DFT results

When LaTeO (space group Cmce) (+0.5% biaxial strain in the (001) plane) is calculated with SevenNet-l3i5 (machine-learned potential), the V/N is 23.9 Å³ per atom.

We ran mBEEF on Sc3SiS2 (space group Immm) ((001) plane strained biaxially by -0.5%) and found that its mean density of states in a window of roughly ±0.2 eV centred on EF is 0.288 states/eV per atom.

We ran PET-OMat-S (machine-learned potential) on Y2C3N6 (space group C2/m) and found that its ΔHf is -0.90 eV atom⁻¹.

When RhIn3 (space group Pnma) is calculated with HSE06 (remark: doubtful: it includes the strain energy of another functional's geometry), the ΔHf is -0.44 eV atom⁻¹.

When Cs2HgF6 (space group Fm-3m) is calculated with PBEsol, the V/N is 20.6 Å³ per atom.

When V5Si (space group Cmmm) ((001) plane strained biaxially by -1%) is calculated with PBEsol, the mean density of states in a window of roughly ±0.2 eV centred on EF is 0.984 states/eV per atom, the E_strained − E_unstrained is 2.250 meV atom⁻¹ and the direction-averaged in-plane stress σip (positive for tension) is -2.526 GPa.

We ran r2SCAN+SOC on ScTiPbN (space group P-6m2) and found that its V/N is 16.1 Å³ per atom.

When tetragonal yttrium niobate (space group I41/a) (pressure: 2 GPa) is calculated with r2SCAN, the cell parameter a is 5.179 Å, the length of lattice vector c is 10.91 Å, the volumetric mass density is 5.579 g/cc, the average nearest-neighbor distance is 1.948 Å, the shortest Nb–neighbor distance in the first coordination shell is 1.873 Å and the longest Nb–neighbour distance in the first coordination sphere is 1.873 Å. When YNbO4 (fergusonite, tetragonal, I41/a) at ambient pressure is measured, the density is 5.7 g/cm³ (natural mineral). When YNbO4 (fergusonite-(Y), scheelite type, I41/a) at ambient pressure is measured, a = 5.16, c = 10.89 Å.

We ran PBEsol on Nb3W4Mo (space group P4/mmm) and found that its K0 is 265 GPa.

We ran PET-OMat-S (machine-learned potential) on pyrite-type platinum pernitride (+0.5% uniaxial strain parallel to [001]) and found that its V/N is 9.6 Å³ per atom.

We ran r2SCAN on Ba2HfNbSe6 (space group P4/mmm) and found that its volumetric mass density is 6.151 g/cc, its average nearest-neighbor distance is 2.788 Å, its cell parameter a is 5.165 Å, its length of lattice vector c is 10.32 Å and its avg. NN distance at the Ba site (12 neighbors) is 3.651 Å.

When Pt3Se (space group Cmcm) (pressure: 4 GPa) is calculated with PBEsol, the mean density of states in a window of roughly ±0.2 eV centred on EF is 0.715 states/eV per atom.

When Cr2Au3Cu (space group P4/mmm) (in the Cr2Co3Cu lattice) is calculated with OFR2, the magnetization M is 0.12 μB/atom.

When tetragonal WO3 (space group P4/ncc) (+0.75% uniaxial strain along [001]) is calculated with TPSSh (remark: doubtful), the spectral reflectance at 589 nm is 22.92 % and the imaginary part of the refractive index at 589 nm is 0.041.

We ran LDA on GeSeTe (space group P21/m) and found that its V/N is 24.7 Å³ per atom.

When NiZn2O4 (space group Imma) is calculated with HSE06 (remark: doubtful), the calculated smallest valence-to-conduction band gap at the same k-point is 0.936 eV.

When Sr2SnH8 (space group C2/m) is calculated with r2SCAN, the V/N is 14.7 Å³ per atom.

We ran HSE06 on La2NiAs (space group Pnma) and found that its calculated energy band gap is 0.00 eV.

We ran PBEsol on AgSc2CSn (space group P4/mmm) and found that its mean density of states in a window of roughly ±0.2 eV centred on EF is 0.405 states/eV per atom, its G_Hill is 60.83 GPa, its Hill-averaged Young's modulus is 153.3 GPa, its C11 is 217.7 GPa, its C12 is 47.97 GPa and its C13 is 60.73 GPa.

We ran optPBE-vdW on TaWNiAl5 (space group Pmm2) and found that its mean density of states in a window of roughly ±0.2 eV centred on EF is 0.489 states/eV per atom.

We ran PET-OMAD-S (machine-learned potential) on cubic double perovskite BYNO ((001) plane strained biaxially by +0.8%) and found that its E_strained − E_unstrained is 1.826 meV atom⁻¹ and its direction-averaged in-plane stress σip (positive for tension) is 2.420 GPa.

When C5H8S3 (space group C2/c) is calculated with rVV10, the harmonic mean of the directional hole effective masses is 2.614 m_e, the G_Hill is 4.22 GPa, the Hill-averaged Young's modulus is 11.30 GPa and the Poisson's ratio from the Hill-averaged bulk and shear moduli is 0.340.

We ran r2SCAN on CsGaCl3 (space group Fm-3m) and found that its ΔHf is -1.64 eV atom⁻¹.

We ran r2SCAN+rVV10 on Bi3As5Te6 (space group Pm) ((001) plane strained biaxially by +1%) and found that its calculated energy band gap is 0.00 eV.

When C8H10P2 (space group P21/c) (pressure: 2 GPa) is calculated with rVV10, the calculated smallest valence-to-conduction band gap at the same k-point is 3.008 eV.

When AgC2N3 (space group Pnma) (+3% biaxial strain in the (001) plane) is calculated with Hartree-Fock, the calculated energy band gap is 12.27 eV.

When Zr3O (space group R-3c) (+1.5% uniaxial strain parallel to [11-20]) is calculated with r2SCAN+SOC, the V/N is 18.1 Å³ per atom. When unstrained Zr3O (R-3c) is measured, the volume is 17.83 Å³/atom (diffraction).

We ran revTPSS on Sr2SnBr8 (space group C2/m) and found that its ΔHf is -1.53 eV atom⁻¹.

We ran PET-OMat-S (machine-learned potential) on Ir6Cu3AlIn2 (space group C2/m) and found that its lowest zone-center optical phonon frequency (negative if imaginary) is 44.54 cm⁻¹.

We ran HSE06 on Nb4CrMoB4 (space group P4/m) and found that its C33 is 544.9 GPa, its C44 is 229.0 GPa, its Poisson's ratio from the Hill-averaged bulk and shear moduli is 0.203, its aggregate compressional wave velocity VP is 8.399 km/s, its transverse elastic wave velocity in the polycrystal is 5.125 km/s and its Debye temperature derived from elastic moduli is 742.9 K.

We ran r2SCAN+rVV10 on carbon dioxide (CO2) (space group Pbcn) (remark: doubtful: it includes the strain energy of another functional's geometry) and found that its total-energy difference E − E_Pa-3 is 14.93 meV atom⁻¹.

We ran HSE06 on Ta2Co2Ag (space group P4/mbm) and found that its V/N is 14.5 Å³ per atom.